Calculated properties

According to SevenNet-0 (machine-learned potential), B2 YZn (space group Pm-3m) has an atomic volume of 23.0 Å^3/atom. As measured, YZn (Pm-3m) has a volume of 22.90 Å³/atom (diffraction).

At the PBEsol level, B2 PdCu (space group Pm-3m) (at 10 GPa) shows an atomic volume of 12.4 Å^3/atom. In the lab, PdCu (Pm-3m) at ambient pressure shows a volume of 13.34 Å³/atom (diffraction).

According to non-SCC DFTB (tight binding), cubic BN ([110] axis strained uniaxially by -2.4%) has an atomic volume of 6.2 Å^3/atom. Experimentally, unstrained BN (F-43m) has a volume of 5.91 Å³/atom (diffraction).

At the rigid-ion Morse (force field) level, wurtzite OZn (space group P6_3mc, #186) (biaxial ε∥ = -1.6%, (0001) plane) shows an atomic volume of 11.5 Å^3/atom. In the lab, unstrained OZn (P63mc) shows a volume of 11.90 Å³/atom (293 K, diffraction).

At the PBEsol level, Cd4Sr (space group I4/mmm, #139) shows an atomic volume of 25.8 Å^3/atom.

At the vdW-DF-cx level, A-La2O3 shows an atomic volume of 16.2 Å^3/atom. In experiments on La2O3 (Ia-3), the volume is 18.62 Å³/atom (diffraction).

According to r2SCAN, antifluorite Na2Se has an atomic volume of 25.9 Å^3/atom. As measured, Na2Se (Fm-3m) has a volume of 26.31 Å³/atom (diffraction).

According to r2SCAN, HgMgS2 (space group P-4m2, #115) (biaxial ε∥ = +2%, (001) plane) has an atomic volume of 24.4 Å^3/atom.

At the LAK level, Li2PtGa (space group F-43m) shows an atomic volume of 14.0 Å^3/atom. As measured, Li2PtGa (F-43m) has a volume of 13.97 Å³/atom (diffraction).

According to PBE, antifluorite Li2Te (1.5 GPa) has an atomic volume of 21.9 Å^3/atom. In experiments on Li2Te (Fm-3m) at ambient pressure, the volume is 22.93 Å³/atom (diffraction).

According to PBEsol, AlSiSr (space group P-6m2, #187) has an atomic volume of 24.1 Å^3/atom.

At the MS2 level, sphalerite-type CdTe shows an atomic volume of 34.2 Å^3/atom. In experiments on it, the volume is 34.01 Å³/atom (diffraction).

According to PBEsol+D3(BJ), MgO (space group Fm-3m) has an atomic volume of 9.1 Å^3/atom. Experimentally, it has a volume of 9.31 Å³/atom (296 K, diffraction).

At the PET-OMat-S (machine-learned potential) level, YNiSb (space group F-43m) (+1.5% uniaxial strain along [001]) shows an atomic volume of 21.6 Å^3/atom. Experimentally, unstrained YNiSb (F-43m) has a volume of 20.96 Å³/atom (diffraction).

At the MACE-MPA-0 (machine-learned potential) level, face-centered tetragonal In ([100] axis strained uniaxially by +1.2%) shows an atomic volume of 27.2 Å^3/atom. Experimentally, unstrained In (I4/mmm) has a volume of 26.02 Å³/atom (diffraction).

At the PBEsol level, NaCl-type AsY (biaxial ε∥ = -4.5%, (001) plane) shows an atomic volume of 21.9 Å^3/atom. In the lab, unstrained AsY (Fm-3m) shows a volume of 24.21 Å³/atom (diffraction).

According to PBE, rorisite (CaClF) (2 GPa) has an atomic volume of 17.1 Å^3/atom. In the lab, CaClF (P4/nmm) at ambient pressure shows a volume of 17.23 Å³/atom (diffraction).

According to PET-MAD-S 1.6 (machine-learned potential), B3GaP4 (space group P-43m, #215) has an atomic volume of 13.6 Å^3/atom.

According to PBEsol, RuRh (space group P4/mmm) has an atomic volume of 13.4 Å^3/atom.

At the PET-OMAD-S (machine-learned potential) level, Mg2Pb (space group Fm-3m) shows an atomic volume of 26.5 Å^3/atom. As measured, Mg2Pb (Fm-3m) has a volume of 26.38 Å³/atom (293 K, diffraction).

According to MACE-MPA-0 (machine-learned potential), gamma-TiAl (space group P4/mmm) has an atomic volume of 16.1 Å^3/atom.

At the PET-OMat-S (machine-learned potential) level, Bi-V shows an atomic volume of 32.5 Å^3/atom. In experiments on Bi (R-3m), the volume is 35.38 Å³/atom (diffraction).

At the MACE-MPA-0 (machine-learned potential) level, half-Heusler AlLiSi shows an atomic volume of 17.2 Å^3/atom. In experiments on it, the volume is 17.38 Å³/atom (diffraction).

At the PBEsol level, AlCu2Mo (space group F-43m, #216) shows an atomic volume of 13.2 Å^3/atom.